First-principles data

TlSe-type In0.5Ga0.5Se (No. 140); r2SCAN meta-GGA; length of lattice vector a: 8.121 Å; lattice parameter c: 6.329 Å; crystal density: 5.450 g/cm3; nearest-neighbor distance averaged over all atoms: 2.616 Å; shortest Se–neighbor distance in the first coordination shell: 2.433 Å; maximum distance from Se to its first-shell neighbors: 2.433 Å [experimental value: a = 8.051, c = 6.317 Å (X-ray diffraction)]